DFT results

formula; space group; system; experiment; theory; remark; result
GaIn3Te4; Cmcm; -; -; DFT-PBEsol; without LO-TO splitting; ω_max(Γ) 201 cm^-1
Ti2AlN; P63/mmc; +2% uniaxial strain along [1-100]; -; rVV10; -; N(E) within ~0.2 eV of EF 0.486 states/eV per atom
CN2Ni; P-6m2; external pressure of 16 GPa; CN2Ni (P63/mmc) at ambient pressure: volume 9.98 Å³/atom (293 K, diffraction); DFT (r2SCAN); -; V/N 8.9 Å³/atom
BaNiSe3; P63/mmc; -; -; PET-OMAD-S (machine-learned potential); -; V/N 22.8 Å³/atom
Ta4WCr; P4/mmm; -; -; DFT-PBEsol; -; "C33 333.3 GPa; C44 31.11 GPa; Poisson's ratio (Hill) 0.399; isotropic aggregate VP 4.257 km/s; S-wave velocity of the polycrystalline material 1.746 km/s; Debye temperature derived from elastic moduli 232.3 K"
alpha-N3Rb; I4/mcm; -; highest zone-centre phonon 2008 cm⁻¹ (infrared); DFT-PBEsol; without LO-TO splitting; ω_max(Γ) 2092 cm^-1
AuZn4Zr; P6/mmm; (11-20) biaxial strain, ε = +0.8%; -; PET-MAD-S 1.6 (machine-learned potential); -; V/N 16.0 Å³/atom
AlAs2Ga3P2; Fmm2; -; -; r2SCAN+D3(BJ); -; V/N 21.2 Å³/atom
PdPt2Sc2Zr; C2/c; (001)-plane biaxial strain: +2%, cell clamped out of plane; -; DFT-PBEsol; -; "N(E) within ~0.4 eV of EF 0.542 states/eV per atom; ΔE vs. the undeformed cell 14.43 meV per atom; mean in-plane stress (negative in compression) 5.986 GPa"
NaSSeY; R3m; -; -; HISS; -; "C13 22.31 GPa; C33 65.87 GPa; C44 23.86 GPa; Poisson's ratio (Hill) 0.230; isotropic aggregate VP 4.719 km/s; S-wave velocity of the polycrystalline material 2.793 km/s"
GaH6Y; R-3m; -; -; hybrid DFT (HSE06); -; wavenumber of the lowest-lying optical phonon at the Brillouin zone centre (negative if imaginary) -517.9 cm^-1
CsLa2O4Rb; P-6m2; -; -; DFT (r2SCAN); -; me* 0.63 m₀
InLaSSe; Pm; -; -; DFT-PBEsol; without LO-TO splitting; ω_max(Γ) 204 cm^-1
CoGeW; P63mc; -; -; DFT-PBEsol; -; "N(E) within ~0.2 eV of EF 0.933 states/eV per atom; Voigt–Reuss–Hill shear modulus 84.84 GPa; Young's modulus (Voigt–Reuss–Hill average) 225.7 GPa; C11 383.4 GPa; C12 190.5 GPa; C13 152.1 GPa"
Al2As4In3Sb; R3m; -; -; DFT-PBEsol; without LO-TO splitting; ω_max(Γ) 347 cm^-1
AlCOY; P63mc; -; -; DFT-PBEsol; -; Debye temperature derived from elastic moduli 667.6 K
CdSe2Zn; P63mc; -; CdSe2Zn (alloy, F-43m): band gap 2.1 eV (experimental value quoted from Adachi's 2009 compilation); hybrid DFT (HSE06); -; calculated energy gap 1.71 eV
ScBiSe; I4/mmm; -; -; DFT-PBEsol; -; V/N 24.3 Å³/atom
O6Si3Sn; R-3m; -; -; DFT (r2SCAN); -; wavenumber of the lowest-lying optical phonon at the Brillouin zone centre (negative if imaginary) 128.5 cm^-1
CoCuPd; Imm2; -; -; DFT-PBEsol; -; magnetization M 0.71 μ_B/atom
Na5PS; P4/mmm; -; -; BEEF-vdW; -; enthalpy of formation -0.65 eV atom⁻¹
HfNW2; P4/nmm; -; -; hybrid DFT (HSE06); -; calculated energy gap 0.00 eV
Ca2PdSi; Amm2; -; -; rev-vdW-DF2; -; enthalpy of formation -0.59 eV atom⁻¹
BrCa4ClH6; C2/m; -; -; BEEF-vdW; -; "harmonic average of the effective mass of holes over crystal directions 0.313 m₀; Voigt–Reuss–Hill shear modulus 23.84 GPa; Young's modulus (Voigt–Reuss–Hill average) 59.55 GPa; highest Γ-point phonon frequency of the simulation cell 1124 cm^-1; Poisson's ratio (Hill) 0.249; isotropic aggregate VP 5.272 km/s"
Hf4AuZnN2; P-6m2; -; -; DFT-PBEsol; -; "C33 282.0 GPa; C44 68.69 GPa; Poisson's ratio (Hill) 0.290; isotropic aggregate VP 4.535 km/s; S-wave velocity of the polycrystalline material 2.464 km/s; Debye temperature derived from elastic moduli 329.0 K"
Au2Mo3; I4/mmm; -; -; mBEEF; -; enthalpy of formation 0.14 eV atom⁻¹
STeZn2; I-42d; -; -; DFT (r2SCAN); without LO-TO splitting; ω_max(Γ) 297 cm^-1
Mo2Si4TaTi; Pmm2; -1.5% axial strain in the [010] direction; -; PET-OMAD-S (machine-learned potential); -; "ΔE vs. the undeformed cell 1.915 meV per atom; axial stress under uniaxial loading (tensile positive) -2.725 GPa"
F6GeHg; R-3; -; -; PET-MAD-S 1.6 (machine-learned potential); -; enthalpy of formation -2.29 eV atom⁻¹
Ag2HgSnS2Se2; Fmm2; -1.2% biaxial strain in the (001) plane; -; DFT (LDA); -; V/N 24.7 Å³/atom
Ta5W; P4/mmm; -; -; rev-vdW-DF2; -; N(E) within ~0.2 eV of EF 1.159 states/eV per atom
Ba3NSn; Pm-3m; -; -; vdW-DF2; -; "Poisson's ratio (Hill) 0.314; isotropic aggregate VP 3.164 km/s; S-wave velocity of the polycrystalline material 1.648 km/s; Debye temperature derived from elastic moduli 165.5 K"